{"formula": "Mg3PAs", "sg": "Pmm2", "case": "+1.5% biaxial strain in the (010) plane", "xc": "SevenNet-l3i5 (machine-learned potential)", "volume [Å³/atom]": 23.7}
{"formula": "germanium dioxide", "sg": "C2/c, No. 15", "expt.": "GeO2 (P42/mnm): volume 9.26 Å³/atom (diffraction)", "xc": "PET-OMat-S (machine-learned potential)", "volume [Å³/atom]": 16.6}
{"formula": "PdFe3", "sg": "Cmmm, No. 65", "case": "at 3 gigapascals", "expt.": "PdFe3 (Pm-3m) at ambient pressure: volume 13.91 Å³/atom (diffraction)", "xc": "DFT-PBE", "volume [Å³/atom]": 12.7}
{"formula": "SnZrSrBaO6", "sg": "F-43m, No. 216", "case": "uniaxial [001] strain of +3%", "xc": "PET-OMat-S (machine-learned potential)", "volume [Å³/atom]": 14.8}
{"formula": "ReWO6", "sg": "P4cc, No. 103", "case": "at 2.5 gigapascals", "xc": "DFT-PBEsol", "volume [Å³/atom]": 13.4}
{"formula": "AlGa5Sb6", "sg": "P3m1, No. 156", "case": "(11-20)-plane biaxial strain: -0.75%", "xc": "PET-OMAD-S+D3(BJ) (machine-learned potential)", "volume [Å³/atom]": 27.4}
{"formula": "Pb6SeTe5", "sg": "P2/m, No. 10", "xc": "DFT-PBEsol", "volume [Å³/atom]": 32.6}
{"formula": "Hf3SrBa2O9", "sg": "Cmmm, No. 65", "xc": "SevenNet-l3i5 (machine-learned potential)", "volume [Å³/atom]": 14.6}